Calculations on LuCu<sub>4</sub>In (F-43m) (+3.6% biaxial strain in the (001) plane) with PBEsol (remark: without LO-TO splitting) yield a highest phonon wavenumber at q = 0 (without LO–TO splitting) of 267 cm^-1.
With PET-OMAD-S (machine-learned potential), we obtain for Sn<sub>3</sub>Si<sub>5</sub>GeC<sub>3</sub> (Cm) (-3% biaxial strain in the (001) plane) (remark: without LO-TO splitting) a highest phonon wavenumber at q = 0 (without LO–TO splitting) of 733 cm^-1.
With HSE06, we obtain for MoPtCu (P-6m2) (remark: without LO-TO splitting) a highest phonon wavenumber at q = 0 (without LO–TO splitting) of 261 cm^-1.
Calculations on MgWO<sub>4</sub> (Cmcm) with optPBE-vdW (remark: without LO-TO splitting) yield a highest phonon wavenumber at q = 0 (without LO–TO splitting) of 952 cm^-1. Measurements on MgWO4 (P2/c) find a highest zone-centre phonon of 917 cm⁻¹ (Raman spectroscopy).
With r2SCAN, we obtain for ordered Rb<sub>0.5</sub>Cs<sub>0.25</sub>K<sub>0.25</sub>AgS (C2/m) (remark: without LO-TO splitting) a highest phonon wavenumber at q = 0 (without LO–TO splitting) of 272 cm^-1.
Calculations on RuSi<sub>2</sub> (I4/mcm) with PET-OMat-S (machine-learned potential) (remark: without LO-TO splitting) yield a highest phonon wavenumber at q = 0 (without LO–TO splitting) of 414 cm^-1.
Calculations on MgPtSn (F-43m) with PET-MAD-S 1.6 (machine-learned potential) (remark: without LO-TO splitting) yield a highest phonon wavenumber at q = 0 (without LO–TO splitting) of 231 cm^-1.
With PET-OMAD-S (machine-learned potential), we obtain for AgIn2Sn (Cm) (remark: without LO-TO splitting) a highest phonon wavenumber at q = 0 (without LO–TO splitting) of 137 cm^-1.
With BEEF-vdW, we obtain for ordered YTe<sub>0.5</sub>S<sub>0.5</sub> (P6<sub>3</sub>/mmc) (remark: without LO-TO splitting) a highest phonon wavenumber at q = 0 (without LO–TO splitting) of 302 cm^-1.
Calculations on CaTi<sub>2</sub>Pt<sub>2</sub> (I4/mmm) with PET-OMat-S (machine-learned potential) (remark: without LO-TO splitting) yield a highest phonon wavenumber at q = 0 (without LO–TO splitting) of 287 cm^-1.
With PBEsol, we obtain for ScSnIO<sub>6</sub> (P312) (remark: without LO-TO splitting) a highest phonon wavenumber at q = 0 (without LO–TO splitting) of 611 cm^-1.
Calculations on Ca2MgSi3 (R-3m) with PBEsol (remark: without LO-TO splitting) yield a highest phonon wavenumber at q = 0 (without LO–TO splitting) of 382 cm^-1.
Calculations on LiMgPtSn (F-43m) with PBEsol (remark: without LO-TO splitting) yield a highest phonon wavenumber at q = 0 (without LO–TO splitting) of 346 cm^-1.
Calculations on KCsO (P4/nmm) with HSE06 (remark: without LO-TO splitting) yield a highest phonon wavenumber at q = 0 (without LO–TO splitting) of 349 cm^-1.
Calculations on SiGe (P3m1) with LDA (remark: without LO-TO splitting) yield a highest phonon wavenumber at q = 0 (without LO–TO splitting) of 411 cm^-1. In the lab, Si0.5Ge0.5 (diamond-type random alloy, Fd-3m) shows a highest zone-centre phonon of 490 cm⁻¹ (film, 300 K, Raman scattering).
Calculations on NaInI<sub>4</sub> (I-4) with PBEsol (remark: doubtful: it relaxed to a cell whose proportions differ from the given one's by over 8%; without LO-TO splitting) yield a highest phonon wavenumber at q = 0 (without LO–TO splitting) of 183 cm^-1.
Calculations on Sc<sub>2</sub>SbSe (P4/mmm) with PBEsol (remark: without LO-TO splitting) yield a highest phonon wavenumber at q = 0 (without LO–TO splitting) of 268 cm^-1.
Calculations on Ba<sub>2</sub>Zn<sub>2</sub>AsSbF<sub>2</sub> (P4mm) (-1% uniaxial strain along [100]) with GAM (remark: without LO-TO splitting) yield a highest phonon wavenumber at q = 0 (without LO–TO splitting) of 241 cm^-1.
Calculations on Sr<sub>2</sub>NiP (Amm2) with SevenNet-0 (machine-learned potential) (remark: without LO-TO splitting) yield a highest phonon wavenumber at q = 0 (without LO–TO splitting) of 262 cm^-1.
With PET-OMAD-S (machine-learned potential), we obtain for CsCl-type RuSi (Pm-3m) (+2.25% shear strain between [110] and [001]) (remark: without LO-TO splitting) a highest phonon wavenumber at q = 0 (without LO–TO splitting) of 268 cm^-1.
Calculations on Fr<sub>2</sub>MnI<sub>2</sub>Cl<sub>4</sub> (I4/mmm) (-1% biaxial strain in the (001) plane) with PBEsol (remark: without LO-TO splitting) yield a highest phonon wavenumber at q = 0 (without LO–TO splitting) of 340 cm^-1.
Calculations on Cd<sub>2</sub>GeO<sub>4</sub> (C2/m) with PBEsol (remark: doubtful: two programs disagree under PBEsol; without LO-TO splitting) yield a highest phonon wavenumber at q = 0 (without LO–TO splitting) of 669 cm^-1.
With r2SCAN, we obtain for ZnSnSb<sub>2</sub> (R3m) (remark: without LO-TO splitting) a highest phonon wavenumber at q = 0 (without LO–TO splitting) of 203 cm^-1.
Calculations on Hg<sub>6</sub>MgS<sub>2</sub>Se<sub>5</sub> (R3m) with PBEsol (remark: without LO-TO splitting) yield a highest phonon wavenumber at q = 0 (without LO–TO splitting) of 289 cm^-1.
Calculations on AuCd (Pnma) with r2SCAN (remark: without LO-TO splitting) yield a highest phonon wavenumber at q = 0 (without LO–TO splitting) of 149 cm^-1.
With MACE-MPA-0 (machine-learned potential), we obtain for Pb<sub>2</sub>Ge<sub>3</sub>C (Cm) (at 6 GPa) (remark: without LO-TO splitting) a highest phonon wavenumber at q = 0 (without LO–TO splitting) of 582 cm^-1.
With r2SCAN, we obtain for KPt2Se3 (R-3m) (remark: without LO-TO splitting) a highest phonon wavenumber at q = 0 (without LO–TO splitting) of 225 cm^-1.
Calculations on CaFeCoP<sub>2</sub> (I-4m2) with HSE06 (remark: without LO-TO splitting) yield a highest phonon wavenumber at q = 0 (without LO–TO splitting) of 399 cm^-1.
Calculations on C5P4 (R3c) with rVV10 (remark: without LO-TO splitting) yield a highest phonon wavenumber at q = 0 (without LO–TO splitting) of 1493 cm^-1.
With PET-OMat-S (machine-learned potential), we obtain for NaGdSe2 (R-3m) (-2.4% biaxial strain in the (0001) plane, other dimensions held) (remark: without LO-TO splitting) a highest phonon wavenumber at q = 0 (without LO–TO splitting) of 190 cm^-1.
Calculations on ZnTiO<sub>3</sub> (P-1) (+2% biaxial strain in the (001) plane) with PBEsol (remark: without LO-TO splitting) yield a highest phonon wavenumber at q = 0 (without LO–TO splitting) of 840 cm^-1.
With r2SCAN, we obtain for NiIr<sub>2</sub> (P-3m1) (remark: without LO-TO splitting) a highest phonon wavenumber at q = 0 (without LO–TO splitting) of 263 cm^-1.